First-principles data

Crystal, Space group, System, Functional, Remark, Calculated band gap [eV], measured
TiSi4C5, I-4, ε_biax = +1.2% in the (001) plane, PBEsol+DMFT, -, 1.8, -
Mg2CdHgSe4, I-4, -, BEEF-vdW, -, 1.1, -
IrBiS (iridium bismuth sulfide), Pca2_1, cell parameters taken from IrSbS, r2SCAN, -, 0.8, -
CdIn4Sb4S, R3m, -, AM05, -, 0.0, -
ordered Mo0.75W0.25O3, P1, -, HSE06, -, 2.8, -
PtSSe, P-3m1, -, optB88-vdW, doubtful: the gap is so narrow that the bands may be crossed or inverted, 0.1, -
MoZr2N (molybdenum zirconium nitride), C2/m, -, HSE06, -, 0.0, -
Mg2Ag6B (magnesium silver boride), Fm-3m, cell parameters taken from Mg2Pt6B, r2SCAN, -, 0.0, -
Ti6CN5, P-3m1, -, r2SCAN, -, 0.0, -
ordered Cd0.125Zn0.875Se0.25Te0.75, Pmm2, ε_biax = +1.6% in the (010) plane, HSE06, -, 1.8, -
ScGaO3, R-3c, -, r2SCAN, -, 4.4, -
CdGaAlSTe3, P1, -, LDA, -, 1.4, -
Au2HgSiS2Se2, Fmm2, cell parameters taken from Ag2HgSiS2Se2, HSE06, -, 0.4, -
ordered Cd0.8Mg0.2Se, R-3m, cell parameters taken from Ca4MgSe5, HSE06, -, 0.6, -
Tl4I3Cl, Cm, -, DD-RSH-CAM, -, 2.8, -
intermetallic MgYNi2Bi2, P-3m1, -, MS0, -, 0.0, -
RbNaCdS2, I-4m2, -, M06-SX, -, 2.7, -
PbHgS2, Pmc21, on the lattice of CdHgS2, r2SCAN, -, 0.9, -
CuAgCdGeS2Te2, C2, cell parameters taken from CuAgCdSiS2Te2, evGW0@r2SCAN, -, 0.6, -
ordered GaP0.6Sb0.4, R3m, -, WC, -, 0.0, -
Mo3Te2SSe3, Cm, -, HISS+SOC, -, 1.3, -
NaNO2, Imm2, -, revPBE0, -, 5.3, optical gap = 3.14 eV (293 K)
CaMnAgGe2, F222, -, GAM, -, 0.0, -
InGeS3, C2/m, ε_biax = -3% in the (001) plane, rVV10, doubtful: this method may have relaxed the cell to another structure than the given one, 0.7, -
zircon scandium vanadate, -, under 4 GPa, HSE06, -, 4.3, "ScVO4 (I41/amd) at ambient pressure: optical gap = 3.49 eV (77 K, lowest band of the luminescence excitation spectrum)"
Sn3SeS5, P3m1, "under biaxial strain of +1.5% in the (0001) plane, other dimensions fixed", GW (G0W0@HSE06), -, 2.1, -
GaAl2P3, Imm2, -, B3LYP, -, 2.9, -
TaTiN (tantalum titanium nitride), P-3m1, -, OFR2, -, 0.0, -
In5AlAs2Sb4, P3m1, ε_biax = +2% in the (0001) plane, B3PW91, -, 0.4, -
ScTaO2 (scandium tantalum oxide), R3m, cell parameters taken from ScTaN2, OFR2, -, 0.0, -
V3CN2, Ima2, -, PBEsol, -, 0.0, -
ordered MoS0.5SeTe0.5, R3m, ε_biax = -1.2% in the (0001) plane, HSE06+D3(BJ), -, 1.1, -